Simulation summary

In4CuO7 (space group C2/m) was studied in r2SCAN+rVV10, where its calculated energy band gap equals 0.00 eV.
Within HSE06+D3, HgO (space group P3221) (uniaxial strain ε = +1% along [11-20]) is found to have a calculated energy band gap of 2.69 eV. In the lab, unstrained HgO (Pnma) shows a band gap of 2.21 eV (300 K).
Within DFT (PBEsol), V2Mg2SrO8 (space group R3m) is found to have a calculated energy band gap of 2.91 eV.
Within HISS, GaPd6Zr (space group Cmmm) (ordered P4/mmm structure) is found to have a calculated energy band gap of 0.00 eV.
Ca2Pt2GaSn3 (space group Cm) was studied in HSE06 hybrid DFT, where its calculated energy band gap equals 0.00 eV.
Within CAM-B3LYP, Al4SiC4 (space group P63mc) is found to have a calculated energy band gap of 5.17 eV. In experiments on it, the band gap is 2.5 eV (hexagonal wurtzite-type Al4SiC4, phase modulated spectroscopic ellipsometry).
Within HSE06 hybrid DFT, Hf3ZrN4 (space group Cmmm) (constrained to the ZrTi3N4 lattice) is found to have a calculated energy band gap of 0.00 eV.
Within HSE06 hybrid DFT, SiTe (space group Cmc21) (uniaxially strained by +1.5% along [001], zero transverse strain) is found to have a calculated energy band gap of 0.77 eV. Experiment gives unstrained SiTe (amorphous) an optical gap of 1.24 eV (mobility edge to mobility edge transition, pump-probe reflectivity).
PdCo3 (space group P63/mmc) (ferromagnetic configuration) was studied in DFT-LDA, where its calculated energy band gap equals 0.00 eV.
Li2MgBeN2 (space group R3m) was studied in HSEsol, where its calculated energy band gap equals 3.50 eV.
Within PBEsol+SOC, AuPt (space group R-3m) is found to have a calculated energy band gap of 0.00 eV. Measurements on Au0.5Pt0.5 (alloy) find a band gap of 0 eV (metallic, no gap).
BiZnPbH (space group P3m1) was studied in vdW-DF3-opt2, where its calculated energy band gap equals 0.00 eV.
Hf6TaZr (space group Amm2) was studied in optB86b-vdW, where its calculated energy band gap equals 0.00 eV.
Within DD-RSH-CAM, PbAl2ZrO6 (space group R32) is found to have a calculated energy band gap of 3.84 eV.
Within r2SCAN+rVV10+SOC, NbAg3Se2Te2 (space group Fmm2) (constrained to the K3NbSe2Te2 lattice) is found to have a calculated energy band gap of 1.28 eV.
Pd5PtAs (space group P4/mmm) ((001) plane strained biaxially by +1.5%, remaining dimensions unchanged) was studied in r2SCAN+rVV10, where its calculated energy band gap equals 0.00 eV.
BiS2 (space group C2/m) (uniaxial strain ε = -1.6% along [001]) was studied in GW (G0W0@r2SCAN), where its calculated energy band gap equals 1.54 eV. In the lab, unstrained BiS2 (C2/m) shows an optical gap of 1.1 eV (at an unstated temperature, by UV-Vis-NIR spectroscopy).
Within SCAN0, CdCu2GeS4 (space group P1) is found to have a calculated energy band gap of 2.43 eV. Experiment gives CdCu2GeS4 (orthorhombic, Pmn21) a band gap of 2.05 eV.
Fe2WNb3 (space group P4/mmm) (ferromagnetic configuration) was studied in DFT-LDA, where its calculated energy band gap equals 0.00 eV.
Within DD-r2SCANH, CdMgSSe (space group R3m) is found to have a calculated energy band gap of 2.89 eV.
Within M05-2X, ScCN2F (space group Cmcm) is found to have a calculated energy band gap of 6.05 eV.
Within HSEsol, La3Pt2AuIn3 (space group P-62m) is found to have a calculated energy band gap of 0.00 eV.
Within PBEsol+DMFT, V2ZnMg3O8 (space group R-3m) (uniaxial strain ε = +1.2% along [0001]) is found to have a calculated energy band gap of 0.51 eV.
Cd6Se4TeS (space group C222) was studied in r2SCAN+rVV10, where its calculated energy band gap equals 0.98 eV.
PbZnSSe (space group P63mc) was studied in r2SCAN meta-GGA, where its calculated energy band gap equals 1.38 eV.
SiGe5O12 (space group Cm) (at 4.5 GPa) was studied in HSE06 hybrid DFT, where its calculated energy band gap equals 5.60 eV.
MgHg2S3 (space group Cc) (+1.2% uniaxial strain along [010]) was studied in mBJ, where its calculated energy band gap equals 1.73 eV.
Within HSE06 hybrid DFT, HfS2 (space group Pnma) is found to have a calculated energy band gap of 1.25 eV. When HfS2 (P-3m1) is measured, the band gap is 1.96 eV (n-type).
Within HSE06 hybrid DFT, AuLa3N3 (space group P4/mmm) (uniaxially strained by +2.25% along [100], zero transverse strain) is found to have a calculated energy band gap of 0.00 eV.
Within r2SCAN0, ZnCdSeTe (space group Cc) is found to have a calculated energy band gap of 2.71 eV.
SiS2 (space group Pa-3) was studied in mBEEF, where its calculated energy band gap equals 0.00 eV.
Within r2SCAN meta-GGA, Ag2CsP (space group I41/amd) is found to have a calculated energy band gap of 1.27 eV.